Calculated properties

Task: estimate the DFT-r2SCAN result for Pb substituting for Ti in A15 Ti3Au (substitution level 1/24).
Answer: substitution energy 1.3 eV

Task: estimate the N12 result for As substituting for Si in BaAu3Si (#11) (substitution level 1/6).
Answer: density of states N(E) averaged over approximately E_F ± 0.4 eV 0.370 states/eV per atom

Q: What does DFT-PBEsol give for the (010) surface of CaZnAs (C2/m) (8.4 Å film)?
A: The theoretical minimum vertical band gap is 0.633 eV.

Task: estimate the DFT-HSE06 result for the (010) surface of Ga2Al3AsSb4 (#8) (4.3 Å slab).
Answer: avg. NN distance r_NN 2.532 angstrom, film thickness measured between the outermost atomic centers 2.956 angstrom and shortest interatomic distance 2.400 angstrom

Task: estimate the PBEsol+DMFT result for Ti5Se4 (I4/m).
Answer: largest long-lived d-shell local moment in the paramagnetic state 0.238 μ_B and maximum instantaneous local moment of a d shell 1.651 μ_B

Q: What does DFT-r2SCAN give for Co3TlInO8 (#8)?
A: The compression modulus is 180 GPa.

Q: What does DFT-HSE06 give for NiAuZn6 (#123)?
A: The density of states N(E) averaged over approximately E_F ± 0.4 eV is 0.229 states/eV per atom.

Task: estimate the DFT-HSE06 result for the (100) surface of CaTi2WO8 (#12) (10.5 Å slab).
Answer: surface energy 0.6 J/m²

Q: What does DFT (LDA) give for the (100) surface of BaIn2Te4 (#97) (12.7 Å slab)?
A: The conduction band minimum below the vacuum level is 4.4 eV.

Task: estimate the SCAN+rVV10 result for the (010) surface of RuBiSb (#14) (13.6 Å slab) (remark: doubtful: it includes the strain energy of another functional's geometry).
Answer: surface energy 1.3 J/m²

Q: What does DFT-PBEsol give for the (100) surface of IrPt4Pd3 (#139) (7.8 Å slab) (remark: doubtful: the cells may differ in a second way, such as a distortion that only some of them made, so their differences needn't come from the stated change)?
A: The surface energy is 2.3 J/m².

Q: What does DFT-r2SCAN give for the (100) surface of CoAu3Cu2Sn6 (C2/m) (6.5 Å film)?
A: The avg. NN distance r_NN is 2.660 angstrom, the film thickness measured between the outermost atomic centers is 5.009 angstrom and the shortest interatomic distance is 2.569 angstrom.

Task: estimate the BEEF-vdW result for a neutral Sc-on-Hf antisite defect in Sc3HfZn4 (#123) (simulation box of 32 atoms).
Answer: density of states N(E) averaged over approximately E_F ± 0.4 eV 0.855 states/eV per atom

Task: estimate the HSE03 result for P substituting for Se (site 3 of 5) in Cd6Se5Te (Pm) (1 in 10) (remark: doubtful).
Answer: theoretical widest gap in the density of states around E_F 0.880 eV, net spin magnetisation per cell 0.000 μ_B and maximum spin magnetic moment on a single atom 0.000 μ_B

Task: estimate the DFT-r2SCAN result for the (10-10) surface of IrZnGa (#189) (8.2 Å slab).
Answer: density of states N(E) averaged over approximately E_F ± 0.2 eV 0.354 states/eV per atom

Q: What does DFT-r2SCAN give for Te substituting for I (3-fold site) in ordered Cs0.4Li0.6I (#12) (dopant: Te, 6.67%)?
A: The net spin magnetisation per cell is 1 μ_B and the maximum spin magnetic moment on a single atom is 0.508 μ_B.

Q: What does HSE12s give for Re3SnS4Te4 (R3m)?
A: The density of states N(E) averaged over approximately E_F ± 0.4 eV is 0.345 states/eV per atom.

Task: estimate the DFT-r2SCAN result for the (101) surface of Ti3MoRu2 (#123) (11.6 Å slab).
Answer: avg. NN distance r_NN 2.589 angstrom, film thickness measured between the outermost atomic centers 10.39 angstrom and shortest interatomic distance 2.485 angstrom

Q: What does r²SCAN+D3(BJ)-ATM give for gallium sesquioxide (#60)?
A: The enthalpy of formation is -2.0 eV per atom.
When Ga2O3 (C2/m) is measured, the formation enthalpy is -1089 kJ/mol (298 K, Kubaschewski thermochemical tables).

Task: estimate the MACE-MPA-0+D3(BJ) (machine-learned potential) result for the (100) surface of ScAgSe2 (#19) (9.9 Å slab).
Answer: surface energy 0.8 J/m²

Q: What does N12 give for Rh4Cu3NiAl4 (#38)?
A: The enthalpy of formation is -0.3 eV per atom.

Q: What does DFT-PBEsol give for a (100) film of HfAu4Ga (~7 Å slab cut parallel to {110} of the tetragonal parent structure, with Pd occupying the outermost Au sites)?
A: The density of states N(E) averaged over approximately E_F ± 0.2 eV is 0.465 states/eV per atom.

Task: estimate the DFT-PBEsol result for the (100) surface of LuInO3 (#62) (11.4 Å slab).
Answer: surface energy 1.3 J/m²

Q: What does PET-OMat-S (machine-learned potential) give for Mg5Pt3 (#140) (remark: without LO-TO splitting)?
A: The ω_max(Γ) is 430 cm-1.